compound & symmetry & system & functional & remark & result & experiment \\
\hline
CuAuZr₄ & I422, tetragonal & - & r2SCAN & - & crystallographic density Dx 8.588 g/cm3; ⟨dNN⟩ 2.792 Å; a-axis lattice constant 6.809 Å; unit cell dimension c 5.217 Å; average Au-site bond length (10 nearest neighbors) 2.829 Å & - \\
Fe₂SrO₆ & P3̄1m, trigonal & - & rev-vdW-DF2 & not the ground state & magnetization M 0.67 μ_B/atom & - \\
In₂PtGeO₆ & R3, rhombohedral & +2.4% uniaxial strain along [0001] & LDA & - & ΔE vs. the undeformed cell 2.201 meV atom⁻¹; σ (uniaxial, tension positive) 2.575 GPa & - \\
Sr2PbO4 & P21/c & - & MACE-MPA-0 (machine-learned potential) & - & heat of formation -2.13 eV/atom & Sr2PbO4 (Pbam): formation enthalpy -1565 kJ/mol (powder, 298.15 K, isoperibol solution calorimetry in 6M HCl) \\
TiFeNiAl & F-43m & - & r2SCAN & doubtful & polycrystalline Poisson's ratio ν (Hill average) 0.254; longitudinal sound speed in the polycrystalline material 6.950 km/s; vt (polycrystal) 3.989 km/s; Debye temperature ΘD from the average sound velocity 569.3 K & - \\
Sn₃HfSe₈ & P3̄m1, trigonal & - & r2SCAN & doubtful: it includes the strain energy of another functional's geometry & heat of formation -0.66 eV/atom & - \\
InBiSb₂Te₆ & C2, monoclinic & C2 order with 54% unlike pairs & r2SCAN & doubtful: it includes the strain energy of another functional's geometry & ΔE relative to the Imm2 ordered structure (67% unlike pairs) -0.605 meV atom⁻¹ & - \\
C₁₂O₁₂Ru₄S₄ & I4̄3m, cubic & at 4.5 GPa & LDA & - & electron effective mass 2.03 mₑ & - \\
C₄H₁₀ & P2₁/c, monoclinic & -1.2% biaxial strain in the (001) plane & rVV10 & doubtful: two programs disagree under rVV10 & average volume per atom 7.1 Å³/atom & - \\
Zn3InAlSe6 & R3 & +3% biaxial strain in the (0001) plane & HSE06 & - & lattice strain perpendicular to the (0001) planes -1.399 % & - \\
In7GaP5Sb3 & R3m & +0.75% biaxial strain in the (0001) plane & HSEsol & - & ΔE vs. the undeformed cell 1.281 meV atom⁻¹; avg. in-plane stress (+ = tension) 0.980 GPa & - \\
Pd₄Pt₂ZrHf & P4/mmm, tetragonal & - & MACE-MPA-0 (machine-learned potential) & - & incompressibility 214 GPa & - \\
InTlSc₂Se₄ & P2/m, monoclinic & - & PBEsol & - & heat of formation -1.21 eV/atom & - \\
GaYCl₆ & R3̄, rhombohedral & - & GLLB-SC & - & electron effective mass 1.02 mₑ & - \\
Bi2S2Se & Immm & - & PET-OMat-S (machine-learned potential) & - & lowest zone-center optical phonon frequency (negative if imaginary) 30.77 1/cm & - \\
Nb8CuNi3Al12 & R-3m & - & r2SCAN & - & mean density of states in a window of roughly ±0.4 eV centred on EF 0.514 states/eV per atom & - \\
Al₂PtIrMg₄ & P6̄m2, hexagonal & at 4 GPa & r2SCAN & - & ΔV/V -3.707 % & - \\
CuMg₃O₄ & R3̄m, rhombohedral & - & MACE-MPA-0 (machine-learned potential) & - & heat of formation -2.22 eV/atom & - \\
Nb3Au2 & I4/mmm & +3% uniaxial strain along [001] & HSE06 & - & mean density of states in a window of roughly ±0.2 eV centred on EF 0.507 states/eV per atom & - \\
Pd₃Se₄ & C2/m, monoclinic & -0.5% uniaxial strain along [100] & r2SCAN & - & mean density of states in a window of roughly ±0.2 eV centred on EF 0.447 states/eV per atom & - \\
In4Hf2GeO12 & P1 & - & PET-MAD-S 1.6 (machine-learned potential) & without LO-TO splitting & ω_max(Γ) 761 1/cm & - \\
Mo₄Ti₃ & I4/mmm, tetragonal & +1.6% biaxial strain in the (001) plane & HSEsol & - & calculated VBM–CBM gap 0.00 eV & - \\
La2AlInO6 & R-3 & on the lattice of La2ScAlO6 & PBEsol & - & 50th-percentile optical transition energy 8.454 eV & - \\
HfFe4Zn2Ge & P4/mmm & - & r2SCAN & - & heat of formation 0.09 eV/atom & - \\
FeHfSr₂O₆ & Fm3̄m, cubic & - & PBEsol & - & incompressibility 188 GPa & - \\
Pb₂Ge₃C & Cm, monoclinic & at 4 GPa & LDA & - & mean density of states in a window of roughly ±0.2 eV centred on EF 0.120 states/eV per atom & - \\
FePb₂H₆ & Fm3̄m, cubic & - & SCAN & - & heat of formation 0.22 eV/atom & - \\
Au2CoSn & F-43m & - & rev-vdW-DF2 & - & magnetization M 0.32 μ_B/atom & - \\
CV₂ & P3̄m1, trigonal & +2% biaxial strain in the (11-20) plane & HSE06 & doubtful: the average over energy may be far from the value at the Fermi level itself, and can even change the other way & mean density of states in a window of roughly ±0.2 eV centred on EF 0.275 states/eV per atom & - \\
Al₆SbAs₅ & R3, rhombohedral & - & GFN1-xTB (tight binding) & - & incompressibility 66 GPa & - \\
CoRu₇W₂ & P3m1, trigonal & - & HSE06 & - & magnetization M 0.16 μ_B/atom & - \\
Mo₂TiSiN₂ & P4mm, tetragonal & - & PET-OMat-S (machine-learned potential) & - & heat of formation -0.31 eV/atom & - \\